* Sc3GeN (Pm-3m): HSE12 (remark: without LO-TO splitting) maximum zone-center phonon frequency (no LO-TO splitting) 555 1/cm
* ScHfTi5Nb (Amm2): DFT-r2SCAN formation energy 0.07 eV/atom
* AuPt5 (C2/m), under 16 GPa pressure: DFT-PBEsol Debye temperature ΘD from the average sound velocity 259.1 K
* antifluorite Rb2O: DFT-HSE06 average volume per atom 25.9 Å³ per atom; vs measured: volume = 25.52 Å³/atom (diffraction)
* C26H20N2O4S4 (C2/c): rVV10 average volume per atom 10.7 Å³ per atom; vs measured: volume = 11.32 Å³/atom (293 K, diffraction)
* Li7NbO6 (R3), biaxially strained by -1% in the (11-20) plane: DFT-r2SCAN (remark: doubtful) CBM effective mass 2.87 mₑ
* As2STe2 (P2/m): HSE06+D3(BJ) calculated lowest direct bandgap 0.575 eV
* Sc3CrN4 (P2/c), same cell size and shape as Sc3MoN4: PBEsol+DMFT calculated bandgap 0.92 eV
* LaPt2Ga2 (P4/nmm): DFT-HSE06 average volume per atom 19.4 Å³ per atom
* NbMo8 (I4/mmm), -1% biaxial strain in the (001) plane: DFT-r2SCAN lattice parameter a 9.403 Å, unit cell dimension c 3.188 Å, density 10.14 g cm⁻³, avg. NN distance rNN 2.706 Å, minimum first-shell distance around Mo 2.683 Å, longest Mo–neighbour distance in the first coordination sphere 2.753 Å
* Nb3Si5C8 (P3m1), +1.2% uniaxial strain parallel to [1-100]: DFT-PBEsol average volume per atom 11.8 Å³ per atom
* CuZrF6 (P-3): SevenNet-0 (machine-learned potential) (remark: doubtful: it includes the strain energy of another functional's geometry) formation energy -2.70 eV/atom
* Sr3Ca3Zn2 (Pmma): DFT-PBEsol average volume per atom 35.5 Å³ per atom
* O (P41212), at 2 GPa: r2SCAN+D3(BJ) calculated bandgap 1.40 eV
* CdSe (R-3m): rev-vdW-DF2 bulk modulus B 26 GPa; vs measured: CdSe (P63mc): bulk modulus = 53.2 GPa (ultrasonics)
* MgSc3O (Cmcm): SevenNet-0 (machine-learned potential) (remark: doubtful: it relaxed to a cell whose proportions differ from the given one's by over 8%) bulk modulus B 92 GPa
* CrAu6In (P4/mmm), spins ferromagnetic: DFT-r2SCAN magnetic moment per atom 0.55 μB per atom
* MoPt2-type VNi2, biaxially strained by +1.2% in the (001) plane: HISS average volume per atom 11.0 Å³ per atom; vs measured: unstrained VNi2 (Immm): volume = 11.57 Å³/atom (diffraction)
* Mo3InO9 (P6mm), uniaxial ε_[0001] = +3.6%, ε⊥ = 0: DFT-r2SCAN magnetic moment per atom 0.08 μB per atom
* AsAl4B3N8 (P3m1): HSE06+D3(BJ) calculated bandgap 1.58 eV
* Pb3Ge2O7 (R-3c): DFT-PBEsol average volume per atom 17.1 Å³ per atom
* Mo2Pt2Se5Te3 (P3m1): r2SCAN+rVV10 bulk modulus B 39 GPa
* SbPSe (P4/nmm): HSE06+D3(BJ) formation energy 0.16 eV/atom
* Ni2W2Si3Ge (P4mm): DFT-r2SCAN lattice parameter a 3.042 Å, unit cell dimension c 11.20 Å, density 10.28 g cm⁻³, avg. NN distance rNN 2.529 Å, minimum first-shell distance around Si 2.458 Å, longest Si–neighbour distance in the first coordination sphere 3.042 Å